First-principles data

## ordered Hf$_{0.25}$Zr$_{0.75}$Si (space group Pmm2)
DFT (PBEsol) results
N(E) within ~0.2 eV of E$_F$: 0.419 states/eV per atom

## Zn$_2$MgO$_3$ (space group Cm)
SevenNet-0 (machine-learned potential) results
V/N: 12.4 Å3/atom

## Cu$_5$Ni$_3$ (space group Cm), +1.5% biaxial strain in the (001) plane
EAM (force field) results
V/N: 11.8 Å3/atom

## B20 CoGe (space group P213), +1.8% shear strain between [001] and [110]
PET-OMat-S+D3(BJ) (machine-learned potential) results
strain energy: 1.118 meV atom⁻¹
shear stress: 1.672 GPa

## CoMnB$_2$ (space group I$\bar{4}$m2)
PET-OMat-S (machine-learned potential) results
C$_{44}$: 174.3 GPa
Poisson's ratio (Hill): 0.280
polycrystalline longitudinal elastic wave velocity v$_l$: 8.207 km/s
speed of sound (shear waves, polycrystal): 4.535 km/s
Debye temperature from elastic constants: 751.3 K

## ordered Hf$_{1.5}$Zr$_{0.5}$CN (space group Pm)
DFT (PBE) results
calculated band gap E$_g$: 0.00 eV

## δ′-NbN (space group P63/mmc), +1% biaxial strain in the (0001) plane
DFT (PBEsol) results
N(E) within ~0.2 eV of E$_F$: 0.217 states/eV per atom
average Fermi velocity: 4.770 10⁵ m/s
strain energy: 4.684 meV atom⁻¹
mean in-plane normal stress in the tension-positive convention: 7.196 GPa

## TiMo$_2$S$_5$Se (space group P3m1)
PBE+D3(BJ) results
calculated band gap E$_g$: 0.00 eV

## ScYN$_2$ (space group P4/mmm)
PET-MAD-S 1.6 (machine-learned potential) results
lowest optical phonon frequency at Γ (imaginary shown as negative): 36.77 cm^-1

## ordered InSe$_{0.5}$S$_{0.5}$ (space group R3m)
PBE+D3(BJ) results
lattice constant a: 3.949 Å
unit-cell parameter c: 24.43 Å
crystallographic density D$_x$: 5.144 g/cc
mean NN distance: 2.592 Å
smallest first-neighbour distance of sulfur: 2.550 Å
longest S–X distance (X = first-shell neighbor): 2.550 Å

## Hf2ZrTaN4 (space group Cmmm)
PET-OMat-S (machine-learned potential) results
V/N: 11.5 Å3/atom

## β-NaS, -3% biaxial strain in the (11-20) plane
DFT (PBEsol) results
lowest optical phonon frequency at Γ (imaginary shown as negative): 70.27 cm^-1

## B3AlN4 (space group P-43m)
DFT (PBE) results
calculated E$_g$ (direct): 3.602 eV

## scheelite-type NaO$_4$I (space group I4$_1$/a), -1.5% biaxial strain in the (001) plane
optB88-vdW results
electron effective mass: 0.50 m0

## ordered Hg$_{0.75}$Zn$_{0.25}$Te (space group Cmmm)
r2SCAN meta-GGA results
formation energy: -0.09 eV atom⁻¹

## In (space group Fm-3m)
r2SCAN meta-GGA results
V/N: 26.1 Å3/atom
measured: In (I4/mmm): volume 26.14 Å³/atom (diffraction)